First-principles data

1. bismuth monotelluride (BiTe) (Fm-3m): MACE-MPA-0 (machine-learned potential) (remark: without LO-TO splitting) highest zone-center phonon frequency 59 cm⁻¹ [measured: BiTe (P-3m1): highest zone-centre phonon = 128 cm⁻¹ (film, Raman at room temperature)]
2. GeO (Cmc21), at 4 GPa: DFT (LDA) mean electron effective mass 0.30 electron masses
3. tantalum pentoxide (Ta<sub>2</sub>O<sub>5</sub>) (I4/mmm), at 2 gigapascals: HSE06@PBE calculated smallest direct gap 3.512 eV [measured: Ta2O5 (Amm2) at ambient pressure: band gap = 4.0 eV (powder, diffuse reflectance)]
4. HfTiNb<sub>2</sub>N<sub>4</sub> (Pmm2): optB88-vdW density of states within about 0.2 eV of the Fermi level 0.449 states/eV per atom
5. Eu<sub>2</sub>Pd<sub>3</sub>P<sub>5</sub> (Ibam): PBE+U formation energy -0.70 eV per atom
6. titanium nitride (TiN), in the unit cell of ZrN: DFT-PBEsol density of states within about 0.2 eV of the Fermi level 0.578 states/eV per atom, mean Fermi velocity 5.530 10⁵ m/s, shear modulus (Hill average) 87.05 GPa, Young's modulus (Hill average) 196.3 GPa, elastic constant C11 153.3 GPa, elastic constant C12 55.20 GPa [measured: unstrained TiN (cubic, Fm-3m): shear modulus = 192 GPa, Young's modulus = 370 GPa]
7. Mg2SnGeO6 (R3): MACE-MPA-0 (machine-learned potential) (remark: without LO-TO splitting) highest zone-center phonon frequency 634 cm⁻¹
8. cubic perovskite lead metastannate, at 8 gigapascals: revTPSS volume 13.0 Å³ per atom [measured: PbSnO3 (Fd-3m) at ambient pressure: volume = 15.39 Å³/atom (diffraction)]
9. Ru4GeSi3 (R3), +0.75% uniaxial strain along [0001]: DFT (r2SCAN) calculated smallest direct gap 0.357 eV
10. ordered W0.5Mo0.5PI (#26), under biaxial strain of -4.5% in the (010) plane, other dimensions fixed: r2SCAN+D3(BJ) calculated band gap 0.00 eV
11. ErCo4Ge2 (P4_2/mnm, #136): DFT-PBE formation energy -0.39 eV per atom
12. In2GaPSb2 (I-4m2), +2% uniaxial strain along [001]: PET-OMAD-S (machine-learned potential) lowest optical phonon at the zone centre (negative if imaginary) 45.96 cm⁻¹
13. Mn<sub>3</sub>Al (I4/mmm), +2% (001) biaxial strain, out-of-plane dimension fixed: optB86b-vdW density of states within about 0.2 eV of the Fermi level 0.977 states/eV per atom, mean Fermi velocity 2.487 10⁵ m/s, spin polarisation near the Fermi level -50.97 %, largest spin moment on one atom 2.661 μB, energy relative to the unstrained cell 9.190 meV/atom, mean in-plane stress, positive in tension 5.821 GPa
14. RbCuVN<sub>2</sub> (P-4m2): DFT-PBE net magnetic moment 0.19 μB per atom
15. KLaNbRuO<sub>6</sub> (F-43m), uniaxial strain ∥ [111]: +3%, transverse dimensions constant: DFT (r2SCAN) (remark: doubtful) density of states within about 0.2 eV of the Fermi level 0.278 states/eV per atom, spin polarisation near the Fermi level -99.59 %, largest spin moment on one atom 0.807 μB
16. rock-salt silver chloride, biaxial ε<sub>∥</sub> = +1.5%, (110) plane: DFT-PBE density 5.360 g/cm³, mean distance to the nearest neighbour 2.794 Å, shortest distance from Ag to its first shell of neighbours 2.794 Å, longest distance from Ag to its first shell of neighbours 2.845 Å, strain normal to the (110) plane -2.136 % [measured: unstrained AgCl (Fm-3m): density = 5.56 g/cm³ (single crystal, 293 K)]